{"compound": "Ba2LaCu2TlO7", "space_group": "Pmm2, orthorhombic", "system": "+1% uniaxial strain along [001]", "method": "r2SCAN", "lattice constant a [Å]": 3.889, "lattice constant b [Å]": 12.62, "lattice constant c [Å]": 3.973, "density [g/cm³]": 7.300, "mean distance to the nearest neighbour [Å]": 2.172, "shortest distance from Ba to its first shell of neighbours [Å]": 2.617}
{"compound": "MoReS4", "space_group": "P-6m2, hexagonal", "system": "at 6 GPa", "method": "MS2", "theoretical band gap [eV]": 0.00}
{"compound": "ilmenite-type manganese metastannate", "system": "at 3 GPa", "method": "PBEsol", "lattice constant a [Å]": 5.336, "lattice constant c [Å]": 14.28, "density [g/cm³]": 6.269, "mean distance to the nearest neighbour [Å]": 2.050, "shortest distance from Mn to its first shell of neighbours [Å]": 2.087, "longest distance from Mn to its first shell of neighbours [Å]": 2.294, "experimental value": "MnSnO3 (R-3) at ambient pressure: a = 5.359, c = 14.505 Å (diffraction)"}
{"compound": "Sn6MgZnO8", "system": "2D sheet, +4% biaxial strain in its plane", "method": "PBEsol", "remark": "doubtful", "electron affinity [eV]": 2.42}
{"compound": "GeHfO4", "space_group": "Cmmm, orthorhombic", "method": "PBE0@PBE", "theoretical band gap [eV]": 4.17}
{"compound": "Cr3MnGaAl", "space_group": "P4mm, tetragonal", "method": "PBEsol", "volume [Å³ per atom]": 11.9}
{"compound": "PbHgSe2", "system": "2D sheet, -0.75% biaxial strain in its plane", "method": "HSE03", "remark": "doubtful", "ionization potential [eV]": 6.17}
{"compound": "MnFe2Ni2", "space_group": "I4mm, tetragonal", "system": "-1% uniaxial strain along [001]", "method": "MEAM (force field)", "energy relative to the unstrained cell [meV/atom]": 0.418, "uniaxial stress, positive in tension [GPa]": -1.119}
{"compound": "WCoAl2", "space_group": "P4/mmm, tetragonal", "method": "r2SCAN", "density of states within about 0.2 eV of the Fermi level [states/eV per atom]": 0.498, "mean Fermi velocity [10⁵ m/s]": 4.430}
{"compound": "RuCuCo", "space_group": "Imm2, orthorhombic", "method": "PET-OMat-S (machine-learned potential)", "volume [Å³ per atom]": 12.1}
{"compound": "MgCdTe2", "space_group": "R3m", "system": "+0.75% biaxial strain in the (0001) plane", "method": "PBEsol", "lowest optical phonon at the zone centre (negative if imaginary) [cm⁻¹]": 33.46}
{"compound": "rock-salt yttrium monotelluride", "method": "PET-MAD-S 1.6 (machine-learned potential)", "bulk modulus [GPa]": 61, "experimental value": "bulk modulus 67 GPa (powder, high-pressure energy-dispersive XRD)"}